According to DFT-PBEsol, Sc2O3 (R-3c) has a volume of 11.5 Å³ per atom. In the lab, Sc2O3 (Ia-3) shows a volume of 11.96 Å³/atom (diffraction).
According to PBEsol+DMFT, Mg4RhNi (I422) has a calculated band gap of 0.00 eV.
At the GFN1-xTB (tight binding) level, MnP-type NiSi (Pnma) (remark: doubtful: it relaxed to a cell whose proportions differ from the given one's by over 8%) shows a lowest optical phonon at the zone centre (negative if imaginary) of 72.95 cm⁻¹.
At the DFT-PBEsol level, LiMg2AlO4 (I-42m) shows a mean electron mass of 0.39 electron masses.
According to DFT-PBEsol, Ta4CoSi (I422) has an energy of formation of -0.47 eV per atom.
At the vdW-DF3-opt2 level, Ca3MgTe4 (Pm-3m) shows a volume of 30.5 Å³ per atom.
According to DFT-r2SCAN, Y3Sc3CuSi2 (P-62m) has a volume of 22.6 Å³ per atom.
According to SG4, Tl2HgTe2 (P21/m) has a density of states within about 0.2 eV of the Fermi level of 0.427 states/eV per atom.
At the MACE-MPA-0 (machine-learned potential) level, Y2ZnNiB2N2 (P-4m2) shows an elastic constant C44 of 91.97 GPa, a Poisson's ratio (Hill average) of 0.264, a longitudinal speed of sound in a polycrystal of 6.897 km/s, a transverse speed of sound in a polycrystal of 3.905 km/s and an elastic Debye temperature of 564.8 K.
According to DFT-HSE06, LaRuCoAs2 (I-4m2) (remark: without LO-TO splitting) has a top optical phonon of 310 cm⁻¹.
According to DFT-PBEsol, InCuSn (F-43m) has a lowest optical phonon at the zone centre (negative if imaginary) of 120.6 cm⁻¹, an electron-phonon coupling constant λ of 0.416 and an electrons' mean free path at 300 K of 13.35 nm.
According to DFT-r2SCAN, Ga2B3P5 (Imm2) (remark: without LO-TO splitting) has a top optical phonon of 734 cm⁻¹.